{"formula": "Hg₃Zn₂STe₄", "sg": "No. 160", "xc": "r2SCAN", "volume per atom [A^3/atom]": 31}
{"formula": "ZnS", "sg": "No. 186", "case": "under 7.5 GPa", "xc": "PBEsol", "volume per atom [A^3/atom]": 18, "experimental value": "ZnS (16-layer polytype, P63mc) at ambient pressure: volume 19.78 Å³/atom (diffraction)"}
{"formula": "SiSn", "sg": "No. 186", "xc": "GFN1-xTB (tight binding)", "volume per atom [A^3/atom]": 27}
{"formula": "Ta5Nb4", "sg": "Fmmm", "case": "-1.5% uniaxial strain along [010]", "xc": "PET-OMAD-S (machine-learned potential)", "volume per atom [A^3/atom]": 18}
{"formula": "CoAl₂", "sg": "No. 225", "xc": "HSE12s", "volume per atom [A^3/atom]": 14}
{"formula": "Pb₄Cd₂Te₅Se", "sg": "No. 12", "case": "-3% biaxial strain parallel to (001)", "xc": "SevenNet-l3i5 (machine-learned potential)", "volume per atom [A^3/atom]": 31}
{"formula": "Co₃Ga", "sg": "No. 221", "case": "+2% biaxial strain parallel to (001)", "xc": "PBEsol", "volume per atom [A^3/atom]": 11}
{"formula": "NiNbO₃", "sg": "No. 167", "xc": "r2SCAN", "volume per atom [A^3/atom]": 11}
{"formula": "Sc₃C", "sg": "No. 167", "xc": "r2SCAN", "volume per atom [A^3/atom]": 19}
{"formula": "NiCu₄S₅", "sg": "No. 82", "xc": "r2SCAN", "volume per atom [A^3/atom]": 17}
{"formula": "PdTa2Se6", "sg": "C2/m", "xc": "rev-vdW-DF2", "volume per atom [A^3/atom]": 22}
{"formula": "TiAu₄", "sg": "No. 87", "case": "+2% biaxial strain parallel to (001)", "xc": "PET-MAD-S 1.6 (machine-learned potential)", "volume per atom [A^3/atom]": 17}
{"formula": "RbAgF₆", "sg": "No. 166", "xc": "PBEsol", "volume per atom [A^3/atom]": 16}
{"formula": "Ni3In2Se2", "sg": "R-3m", "case": "+2% biaxial strain in the (0001) plane", "xc": "PBEsol", "volume per atom [A^3/atom]": 17}
{"formula": "V2NbB4", "sg": "Immm", "xc": "PBEsol", "volume per atom [A^3/atom]": 9}
{"formula": "PtPdZnGa", "sg": "No. 99", "xc": "HSEsol", "volume per atom [A^3/atom]": 14}